Computed values

According to PBE, SnZnCu₂S₄ in I4̄, No. 82 has a volume of 21 Å^3/atom. Experiment gives SnZnCu2S4 (I-4) a volume of 20.02 Å³/atom (293 K, diffraction).
According to PET-OMat-S (machine-learned potential), Co₂PI in P6̄m2, No. 187 has a volume of 16 Å^3/atom.
According to PET-OMAD-S (machine-learned potential), Zn₂CdMgSe₄ in Pm, No. 6 has a volume of 25 Å^3/atom.
According to PBEsol, SiGe in R3m, No. 160 (+1% biaxial strain in the (0001) plane) has a volume of 22 Å^3/atom.
At the SevenNet-0 (machine-learned potential) level, Zr₂CaBaO₆ in P4/mmm, No. 123 shows a volume of 15 Å^3/atom.
At the PBE level, WAg in Cmmm shows a volume of 17 Å^3/atom.
At the PBE level, Y3TaO7 in Cmcm (-1% biaxial strain in the (001) plane) shows a volume of 13 Å^3/atom. When unstrained Y3TaO7 (C2221) is measured, the volume is 13.17 Å³/atom (diffraction).
At the LDA level, CuNi in P6̄m2, No. 187 shows a volume of 10 Å^3/atom.
According to PBEsol, HfZrO4 in P4/mmm has a volume of 11 Å^3/atom.
At the optB88-vdW level, VN in P63mc (+1.5% biaxial strain in the (0001) plane) shows a volume of 11 Å^3/atom. In experiments on unstrained VN (Fm-3m), the volume is 8.82 Å³/atom (293 K, diffraction).
According to PBE, Cd₂SeTe in R3̄m, No. 166 has a volume of 26 Å^3/atom.
At the CHGNet 0.3.0 (machine-learned potential) level, rock salt FeO (started as I4/mmm) shows a volume of 11 Å^3/atom. In the lab, it shows a volume of 10.12 Å³/atom (298 K, diffraction).